First-principles data

Crystal, Symmetry, System, Method, Remark, Result, measured
AlGa₂NP₂, No. 156, biaxially strained by +2% in the (0001) plane, PBEsol+D3, -, cell volume per atom 17.6 A^3/atom, -
cobalt gallium germanide (CoGaGe), No. 216, -, OFR2, -, formation energy per atom -0.17 eV atom⁻¹, -
Zn₄SSe₃, No. 215, -, DD-r2SCANH, -, computed E_g 2.87 eV, -
potassium lead iodide (K₂PbI₄), No. 12, -, MACE-MPA-0 (machine-learned potential), without LO-TO splitting, highest Γ-point phonon frequency 116 cm^-1, -
Sc₂SbBi, No. 194, -, LDA, -, computed E_g 0.00 eV, -
CdZn4Te5, P3m1, +1% biaxial strain in the (0001) plane, GGA-PBEsol, -, cell volume per atom 29.5 A^3/atom, -
Cs2MgCdAs2, P-4m2, -, r²SCAN, -, cell volume per atom 31.5 A^3/atom, -
gallium aluminum nitride (GaAl₂N₃), No. 36, -, r²SCAN, -, computed E_g^dir 3.995 eV, "GaAl2N3 (alloy, P63mc): band gap 4.87 eV (film, optical transmittance and reflectance)"
calcium gallium oxide (CaGa₂O₄), No. 227, -, GGA-PBEsol, -, cell volume per atom 11.7 A^3/atom, CaGa2O4 (P21/c): volume 13.29 Å³/atom (diffraction)
Sc-Pd-Al compound ScPd₂Al₃, No. 191, -, GGA-PBEsol, -, electronic DOS in a window of about ±0.2 eV centered on the Fermi energy 0.431 states/eV per atom; Voigt–Reuss–Hill shear modulus 71.42 GPa; E_VRH 180.5 GPa; C11 202.8 GPa; C12 74.48 GPa; C13 79.93 GPa, -
CaAl2C2, P-3m1, at 8 GPa, PET-OMat-S+D3(BJ) (machine-learned potential), -, cell volume per atom 12.1 A^3/atom, -
Zn₂MgSrH₄F₄, No. 65, -, GLLB-SC, -, hole conductivity effective mass (directional harmonic mean) 1.902 m_0, -
Rb2K2BeAsP, R3m, -2% uniaxial strain along [11-20], r²SCAN, -, c lattice constant 26.58 Å; D_calc 2.460 g/cm³; average nearest-neighbor distance 2.824 Å; min. P–1NN distance 1.979 Å; longest center-to-vertex distance in the P coordination polyhedron 1.979 Å; average Poisson strain 0.497 %, -
In₅GaP₄Bi₂, No. 156, -, r²SCAN, -, formation energy per atom -0.17 eV atom⁻¹, -
Sr-Mg-Ga compound SrMg₃Ga, No. 63, -, GGA-PBEsol, -, computed E_g 0.00 eV, -
InAl3P2Sb2, P3m1, -, GGA-PBEsol, -, Voigt–Reuss–Hill shear modulus 31.57 GPa; E_VRH 81.02 GPa; C11 107.4 GPa; C12 42.59 GPa; C13 32.97 GPa, -
GaB₂N₂P, No. 119, -, TASK, doubtful, electron band mass 0.46 m_0, -
Na₂CsBN₂, No. 139, -, GGA-PBEsol, -, Debye temperature (elastic) 316.4 K, -
Ag2HgGeS4, I-42m, -3% biaxial strain in the (001) plane, r²SCAN, without LO-TO splitting, highest Γ-point phonon frequency 387 cm^-1, -
manganese platinum arsenide (Mn₃PtAs), No. 115, -, HISS, -, total magnetic moment per atom 0.00 μB per atom, -
CN, Pnnm, +2.4% biaxial strain in the (010) plane, HSE, doubtful: the cell may not be fully relaxed, computed E_g^dir 5.379 eV, -
MgGeN₂, No. 160, "+1% uniaxial deformation along [0001], cell otherwise fixed", rev-vdW-DF2, -, E(ε) − E(0) 1.045 meV per atom; uniaxial normal stress (compression negative) 2.907 GPa, -
tantalum molybdenum silicide (Ta₂MoSi₂), No. 127, -, PET-OMAD-S (machine-learned potential), -, lowest zone-center optical phonon frequency (negative if imaginary) 88.14 cm^-1, -
Ba4CaTe5, I4/mmm, -, PET-OMat-S (machine-learned potential), -, cell volume per atom 42.5 A^3/atom, -